Computed values

Task: estimate the DFT-PBEsol result for AsMnV [P4/nmm, No. 129] (remark: doubtful).
Answer: calculated density 7.797 g/cc, average nearest-neighbor distance 2.438 angstrom, unit cell dimension a 3.583 angstrom, cell parameter along the c axis 5.998 angstrom and V-site bond length averaged over the 13 nearest neighbours 2.813 angstrom
Experimentally, it has a = 3.722, c = 6.483 Å (diffraction).

Q: What does DFT-PBEsol give for AlGaMgO4 [R3m, No. 160] (at 9 gigapascals) (remark: without LO-TO splitting)?
A: The highest Γ-point phonon frequency is 756 cm-1.

Task: estimate the DFT (LDA) result for NiPt2RuSi2 [R-3m, No. 166] (at 10 gigapascals).
Answer: electronic DOS in a window of about ±0.2 eV centered on the Fermi energy 0.817 states/eV per atom

Q: What does DFT-PBEsol give for Hf3O8Zr [P-43m, No. 215]?
A: The me* is 0.99 m_e.

Q: What does PBE+D3(BJ) give for MoS4W [Pmma, No. 51] (at 4 gigapascals)?
A: The unit cell dimension a is 11.66 angstrom, the cell parameter along the b axis is 3.119 angstrom, the cell parameter along the c axis is 5.404 angstrom, the calculated density is 6.897 g/cc, the average nearest-neighbor distance is 2.390 angstrom and the minimum first-shell distance around S is 2.388 angstrom.

Q: What does DFT-PBE give for CoFePt2 [F-43m, No. 216]?
A: The theoretical bandgap is 0.00 eV.

Task: estimate the revPBE result for O8Si3Ti [P3, No. 143] (remark: doubtful: it includes the strain energy of another functional's geometry).
Answer: heat of formation -2.74 eV atom⁻¹

Q: What does MACE-MPA-0 (machine-learned potential) give for GaInMg3O6 [R3m, No. 160] (remark: without LO-TO splitting)?
A: The highest Γ-point phonon frequency is 607 cm-1.